Task: estimate the DFT (PBE) result for zinc blende GaN (space group F-43m) (+0.8% uniaxial strain along [001]) (remark: without LO-TO splitting).
Answer: top optical phonon 513 cm-1
As measured, unstrained GaN (F-43m) has a highest zone-centre phonon of 552 cm⁻¹.

Q: What does DFT (PBEsol) give for Mg3ZnO4 (space group Pmmm) (-2% uniaxial strain along [100]) (remark: without LO-TO splitting)?
A: The top optical phonon is 579 cm-1.

Q: What does PBE+D3(BJ) give for Se3Y2 (space group R-3m) (on the lattice of Bi2Se3) (remark: without LO-TO splitting)?
A: The top optical phonon is 215 cm-1.

Task: estimate the DFT (PBE) result for Mg2SSe (space group R3m) (remark: doubtful; without LO-TO splitting).
Answer: top optical phonon 302 cm-1

Task: estimate the DFT (PBEsol) result for A15 AuZr3 (space group Pm-3n) (remark: without LO-TO splitting).
Answer: top optical phonon 242 cm-1

Q: What does DFT (PBEsol) give for L12 Au3Ni (remark: without LO-TO splitting)?
A: The top optical phonon is 177 cm-1.

Q: What does PET-OMat-S (machine-learned potential) give for Co2Pd2SSeTe2 (space group P3m1) (remark: without LO-TO splitting)?
A: The top optical phonon is 208 cm-1.

Q: What does PET-OMAD-S+D3(BJ) (machine-learned potential) give for rutile F2Zn (at 2.5 GPa) (remark: without LO-TO splitting)?
A: The top optical phonon is 532 cm-1.
In experiments on F2Zn (rutile, P42/mnm) at ambient pressure, the highest zone-centre phonon is 522 cm⁻¹ (B2g Raman).